Calculated properties

We ran PET-OMat-S (machine-learned potential) on tetragonal CdHgS2 (P-4m2) and found that its volume per atom is 26.6 Å³/atom.

We ran DFT-PBEsol on tetragonal SbSe5Ta (I4mm) and found that its volume per atom is 44.6 Å³/atom.

When trigonal Al2Ge2Te5 (P-3m1) (+2.4% (0001) biaxial strain) is calculated with rev-vdW-DF2, the volume per atom is 28.1 Å³/atom.

We ran PBE+D3 on CsCl-type CaHg and found that its volume per atom is 26.5 Å³/atom.

When PtSnTi (F-43m) is measured, the volume is 19.48 Å³/atom (diffraction). We ran DFT-PBEsol on half-Heusler PtSnTi (F-43m) and found that its volume per atom is 19.4 Å³/atom.

Experiment gives ScRh3B (Pm-3m) a volume of 13.56 Å³/atom (diffraction). We ran SCAN on ScRh3B (Pm-3m) and found that its volume per atom is 13.5 Å³/atom.

In the lab, CaF2 (Fm-3m) shows a volume of 13.58 Å³/atom (diffraction). When CaF2 (P42/mnm) is calculated with DFT-r2SCAN, the volume per atom is 16.0 Å³/atom.

In the lab, Fe2O14P4Sr (P-1) shows a volume of 12.15 Å³/atom (298 K, diffraction). When triclinic Fe2O14P4Sr (P-1) (ferromagnetic) is calculated with DFT-PBEsol, the volume per atom is 12.3 Å³/atom.